Computed values

Experiment gives unstrained Rb2TeO3 (C2/m) a volume of 22.73 Å³/atom (diffraction). When Rb2TeO3 (P321) (biaxially strained by +0.75% in the (0001) plane) is calculated with DFT-HSE06, the volume per atom is 23.9 Å³/atom. When Mo2SiGe (Cmmm) is calculated with DFT (LDA), the volume per atom is 14.5 Å³/atom. When Ti3Ru (Cmcm) is calculated with DFT-HSE06, the density of states within about 0.2 eV of the Fermi energy is 0.673 states/eV per atom. When SrBa2SeO6 (Fm-3m) (using the Ba2CaSeO6 cell parameters) is calculated with DFT-HSE06, the theoretical lowest direct bandgap is 5.333 eV. As measured, BAs (F-43m) at ambient pressure has a smallest direct gap of 4.12 eV (298 K, ellipsometry). When w-BAs (at 4 GPa) is calculated with AM05, the theoretical lowest direct bandgap is 2.261 eV. When LuCsO2 (R-3m) is calculated with DFT-HSE06, the theoretical lowest direct bandgap is 4.080 eV. We ran r²SCAN+SOC on WVSi2C4 (P3m1) and found that its volume per atom is 11.1 Å³/atom. We ran DFT-r2SCAN on FeLiF6 (R-3) ([0001]–[11-20] shear strain: +5.4%) and found that its largest on-site spin moment is 2.385 μB, its total energy per atom referenced to zero strain is 2.502 meV/atom and its shear stress component is 1.308 GPa.